Computed values

Task: estimate the DFT-r2SCAN result for the point defect N_O in t-HfO₂ (site fraction 1/16) (remark: doubtful).
Answer: largest spin moment on one atom 0.497 μB

Task: estimate the DFT-r2SCAN result for the (110) tetragonal CoCuAl₂ surface (space group P4/mmm) (6.1 Å slab) (remark: doubtful).
Answer: largest spin moment on one atom 1.185 μB

Q: What does r2SCAN+rVV10 give for monoclinic CoC₂N₂S₂ (space group C2/m)?
A: The largest spin moment on one atom is 1.983 μB.
Measurements on it find an ordered moment of 3.018 μB (for Co, 1.5 K, powder neutron diffraction).

Task: estimate the PBE+D3(BJ) result for a 2D sheet of rhombohedral GeCrTe₃ (space group R3̄) (2 layers thick).
Answer: largest spin moment on one atom 2.814 μB

Task: estimate the DFT (LDA) result for tetragonal Na₅CoSO₂ (space group P4/mmm).
Answer: largest spin moment on one atom 1.754 μB

Q: What does r2SCAN+rVV10 give for MnSO4 (space group Cmcm)?
A: The largest spin moment on one atom is 4.587 μB.
As measured, it has an ordered moment of 4.8 μB (orthorhombic, for Mn, 4.2 K).

Q: What does BLYP give for the (110) surface of Fe2CoNi (space group P4/mmm) (8.1 Å film)?
A: The largest spin moment on one atom is 2.885 μB.

Task: estimate the DFT-PBEsol result for the point defect V_W⁰ in a sheet of WSeTe (simulation box of 36 atoms).
Answer: largest spin moment on one atom 0.109 μB

Task: estimate the DFT-r2SCAN result for vanadium replacing Sn in monoclinic SnGe₂O₆ (space group C2/c) (site fraction 1/4) (remark: doubtful).
Answer: largest spin moment on one atom 0.750 μB

Task: estimate the DFT (LDA) result for rhombohedral CrFeBr₆ (space group R3) (remark: not the ground state).
Answer: largest spin moment on one atom 3.709 μB

Task: estimate the DFT-PBEsol result for Hg substituting for Li in LiH (space group Fm-3m) (1 in 27).
Answer: largest spin moment on one atom 0.195 μB

Task: estimate the r2SCAN+rVV10 result for monoclinic CrF₂ (space group P2₁/c) (biaxially strained by -1.2% in the (100) plane).
Answer: largest spin moment on one atom 3.086 μB
In the lab, unstrained CrF2 (distorted rutile, P21/c) shows an ordered moment of 4 μB (for Cr).

Task: estimate the DFT-PBE result for the point defect V_Na⁰ in Suzuki-type Na₆CdCl₈ (simulation box of 30 atoms).
Answer: largest spin moment on one atom 0.091 μB

Task: estimate the HSE03 result for a 2D sheet of Fe₂PCl (remark: doubtful: differences from other cells or methods may come from unequal k-meshes, smearings or other settings).
Answer: largest spin moment on one atom 2.976 μB

Task: estimate the DFT-PBEsol result for a neutral H interstitial in 2H-SiC (space group P63mc) (48-atom cell) (remark: doubtful).
Answer: largest spin moment on one atom 0.161 μB

Q: What does DFT (LDA) give for the point defect Se_Br in orthorhombic ordered CsCl₀.₇₅Br₀.₂₅ (space group Pmmm) (site fraction 1/4) (remark: doubtful)?
A: The largest spin moment on one atom is 0.457 μB.

Task: estimate the rVV10 result for rhombohedral NiO₈ICl (space group R3).
Answer: largest spin moment on one atom 1.524 μB

Task: estimate the PBE+rVV10L+U result for a 2D sheet of CrBr₃.
Answer: largest spin moment on one atom 3.075 μB

Q: What does DFT-PBEsol give for corundum V₂O₃?
A: The largest spin moment on one atom is 0.805 μB.
When it is measured, the ordered moment is 1.2 μB (for V).

Task: estimate the DFT-PBE result for a (100) film of Ni2Ag3 (about 8 Å thick, with Au for the outermost Ag).
Answer: largest spin moment on one atom 0.385 μB

Task: estimate the DFT-PBE result for the point defect N_O (next to 5 Mg and 1 Zn) in monoclinic Mg₅ZnO₆ (space group C2/m) (8.33% N doping) (remark: doubtful).
Answer: largest spin moment on one atom 0.419 μB

Task: estimate the PBE+D3(BJ) result for rhombohedral MnBi₂Te₄ (space group R3̄m).
Answer: largest spin moment on one atom 4.061 μB
In the lab, it shows an ordered moment of 4.04 μB (for Mn, 10 K, neutron powder diffraction).

Q: What does PBE+U give for the (100) surface of Sr2CoReO6 (space group I4/m) (8.4 Å film) (remark: not the ground state; doubtful)?
A: The largest spin moment on one atom is 2.617 μB.

Q: What does DFT-PBE give for the (111) bcc Fe surface (6.6 Å slab)?
A: The largest spin moment on one atom is 2.835 μB.